Simulation summary

## orthorhombic ZrGeO4 in Cmmm
SevenNet-l3i5 (machine-learned potential) results
bulk modulus B_0: 204 GPa
experiment: ZrGeO4 (I41/a): bulk modulus 238 GPa (high-pressure angle-dispersive powder X-ray diffraction)

## monoclinic Hg3Bi2S2Cl8 in C2/m, -1% biaxial strain parallel to (001)
PBE+D3(BJ) results
E_strain: 0.848 meV per atom
direction-averaged in-plane stress σ_ip (positive for tension): -0.512 GPa

## monoclinic ZrTi5N6 in C2/m, +2% (001) biaxial strain, out-of-plane dimension fixed
DFT-PBE results
near-Fermi-level density of states (DOS, window half-width ≈ 0.4 eV): 0.457 states/eV per atom
E_strain: 14.68 meV per atom
direction-averaged in-plane stress σ_ip (positive for tension): 11.41 GPa

## WC-type CrC, -3% (0001) biaxial strain, out-of-plane dimension fixed
DFT-PBEsol results
lowest q = 0 optical phonon frequency ν_opt (minus sign if imaginary): 652.0 cm⁻¹